[DFT-PBEsol] Au4Al (Cmmm): average volume per atom = 17.7 Å³ per atom [measured: Au4Al (P213): volume = 16.59 Å³/atom (diffraction)]
[DFT-PBEsol] rhombohedral SbInF₆ (No. 148) (remark: without LO-TO splitting): top zone-centre optical mode = 533 1/cm
[PET-OMat-S (machine-learned potential)] AgCu2Sn (Amm2): Hill-averaged shear modulus G_H = 22.04 GPa, Hill-averaged Young's modulus = 61.28 GPa, polycrystalline Poisson's ratio ν (Hill average) = 0.390, isotropic aggregate V_P = 3.683 km/s, transverse elastic wave velocity in the polycrystal = 1.563 km/s, Debye temperature Θ_D from the average sound velocity = 207.6 K
[DFT (LDA)] tetragonal TaTiZnGa (No. 119): electronic density of states near the Fermi level (within about 0.2 eV) = 0.553 states/eV per atom, ⟨v_F⟩ = 4.323 10⁵ m/s